Computed values

* InScY₂N₄ in Pmmm, at 2.5 gigapascals: DFT (r2SCAN) calculated VBM–CBM gap 1.13 eV
* ilmenite-type MnNiO3 in R-3, -1% biaxial strain in the (0001) plane: ωB97X calculated VBM–CBM gap 8.32 eV [observed: MnNiO3 (rhombohedral, R-3): band gap 2.2 eV (nanostructure, UV-visible absorption)]
* CrCu₂S₄ in P-42m, -1% (001) biaxial strain: rVV10 calculated VBM–CBM gap 0.26 eV
* Mg₂BrI₃ in Pm, -1.5% [010] uniaxial strain: DD-r²SCANH calculated VBM–CBM gap 5.67 eV
* NaLiGa2S4 in I-4: PBE0 calculated VBM–CBM gap 4.73 eV
* Ga₃InAsSb₃ in Cm: hybrid DFT (HSE06) calculated VBM–CBM gap 0.00 eV
* Mn in R-3m, -1% biaxial strain in the (0001) plane: PBEsol+DMFT calculated VBM–CBM gap 0.00 eV [observed: unstrained Mn (β, P4132): band gap 0 eV (metallic, no gap)]
* FeMnCo₂Sc₂Ge₄ in C222: SCAN (remark: not the ground state) calculated VBM–CBM gap 0.00 eV
* Zr₃P₂O₃ in Cmcm: DFT (LDA) calculated VBM–CBM gap 0.39 eV
* InSiO3 in P-31m: MS-PBEl calculated VBM–CBM gap 2.14 eV
* In4Al3N2Sb5 in R3m: hybrid DFT (HSE06) calculated VBM–CBM gap 0.00 eV
* Ba₂HFI₂ in P-4m2, +1.6% [110] uniaxial strain: hybrid DFT (HSE06) calculated VBM–CBM gap 4.48 eV
* HgMgTe₂ in P3m1: WC calculated VBM–CBM gap 0.50 eV
* YLaSbTe in R3m: hybrid DFT (HSE06) calculated VBM–CBM gap 0.00 eV
* Sr₃BaSSe₃ in Pmmm: DFT (r2SCAN) calculated VBM–CBM gap 2.57 eV
* Rb₃HCl₂ in P-3m1: DFT (LDA) calculated VBM–CBM gap 2.88 eV